Calculated properties

optB88-vdW run on ZrTiPt₂Pd₄ (P4/mmm, No. 123) (remark: doubtful: the average over energy may be far from the value at the Fermi level itself, and can even change the other way) finished: density of states within about 0.4 eV of the Fermi level = 0.585 states/eV per atom
HSE06@PBE run on WMoS₂Se₂ (P6̄m2, No. 187) finished: theoretical widest gap near the Fermi level = 0.963 eV, theoretical gap between filled and empty levels = 0.963 eV; vs measured: WMoS2Se2 (alloy, P63/mmc): optical gap 1.74 eV (nanostructure, UV-Vis absorbance)
PBEsol run on ZnWO₄ (P2/c, No. 13), iron replacing zinc, on 1 of 4 sublattice sites finished: theoretical gap between filled and empty levels = 0.050 eV
HSE06 run on Nb₆Ni₇, (101̄1)-oriented film, around 8 angstroms thick, outermost niobium swapped out for zirconium finished: work function = 3.81 eV